DFT results

Pb2NbO2(SeO3)2Cl (space group P21, monoclinic) | DFT-PBE | volume 17.7 Å³ per atom [experiment: volume 16.40 Å³/atom (293 K, diffraction)]
LuCd4O(BO3)3 (space group Cm, monoclinic) | optB86b-vdW | volume 11.8 Å³ per atom [experiment: volume 11.77 Å³/atom (293 K, diffraction)]
rocksalt lanthanum monotelluride | DFT (LDA) | isotropic modulus of rigidity 24.9 GPa | aggregate Young's modulus 66.4 GPa | aggregate Poisson's ratio 0.333 | c11 173 GPa | c12 13.0 GPa | c13 13.0 GPa
Mn3Al2Si3O12 garnet | LAK | E_form -2.82 eV/atom [experiment: formation enthalpy -5695 kJ/mol (polycrystal)]
spinel zinc manganite | DFT-r2SCAN | E_coh 4.75 eV/atom
columbite calcium metaniobate | DFT-PBEsol | E_form -2.93 eV/atom [experiment: formation enthalpy -2664 kJ/mol, or -3.068 eV/atom (powder, 298.15 K)]
Dy4GaSbS9 (space group Aea2, orthorhombic), geometry: r2SCAN | G0W0 and the Bethe-Salpeter equation, for the lowest exciton, which may be dark or indirect (remark: 4f levels left out) | computed optical bandgap (E_g^opt) 3.19 eV [experiment: band gap 2.58 eV (orthorhombic)]
double perovskite Cs2NaFeCl6 (space group Fm-3m), on the r2SCAN+U+rVV10 structure | G0W0 from HSE06 with spin-orbit coupling | computed E_g 4.75 eV [experiment: band gap 2.07 eV]